Crystal; Space group; experimental value; Theory; Mean atomic volume [Å^3/atom]
Ti6SnBi; Pm-3, no. 200; -; PBEsol; 17.6
Cs2RbYBr6; Fm-3m; -; r2SCAN+rVV10; 41.8
V2IrC; P6_3/mmc, no. 194; -; r2SCAN; 11.4
Al2GeSe; I-42d; -; r2SCAN; 23.7
MgGaF5; C2/c, no. 15; -; r2SCAN; 11.8
CuAgAu2; P4/mmm, no. 123; -; r2SCAN; 15.9
AgFe2InTe4; I-42m, no. 121; -; r2SCAN+rVV10; 30.4
IrOs3Te8; R-3, no. 148; -; r2SCAN+rVV10; 22.1
alpha-cupric iodate; -; -; r2SCAN+U+rVV10; 14.1
Magnéli phase V6O11; -; volume 10.00 Å³/atom (diffraction); r2SCAN+U+rVV10; 10.0
Al(SeH)Se; Pm, no. 6; -; r2SCAN; 23.3
V2Cu3Sb4; P6_3/mmc, no. 194; -; r2SCAN; 18.6
Pr3Co3Ga; Cmcm, no. 63; -; PBEsol; 19.7
MoNiP; P-62m, no. 189; volume 12.24 Å³/atom (diffraction); r2SCAN; 12.1
cubic Laves phase LaPt2; -; volume 19.58 Å³/atom (diffraction); r2SCAN; 19.9
full-Heusler Co2HfGa; -; -; r2SCAN; 13.6
CsNaZn3O4; Cm, no. 8; -; r2SCAN; 14.2
TlYS2; R-3m, no. 166; -; HSE06; 26.3
SrIr2P2; P3_221, no. 154; -; r2SCAN; 18.6
Co3Pt; Pm-3m; -; r2SCAN; 12.2
Ag2Al5; R-3m, no. 166; -; r2SCAN; 16.3
Ho3AlC3; Pmma; -; r2SCAN; 17.5
niobium gallium carbide MAX phase; -; -; r2SCAN; 14.4
YCoGa3Ge; I4mm, no. 107; -; r2SCAN; 17.2
Mo2GaC MAX phase; -; -; r2SCAN; 13.2
Al3C; R-3m, no. 166; -; r2SCAN; 13.3
Sc5GeS5; C2/m, no. 12; -; r2SCAN; 19.9
KSn3As3; Pnma, no. 62; -; r2SCAN+rVV10; 29.0
P2Se3 (diphosphorus triselenide); C2/m, no. 12; -; r2SCAN+rVV10; 22.8
V3AsN; Cmcm, no. 63; -; r2SCAN; 12.1
SrZn2N2; P-3m1, no. 164; -; HSE06; 13.4
NiF3 (nickel(III) fluoride); R-3, no. 148; -; r2SCAN+U; 10.7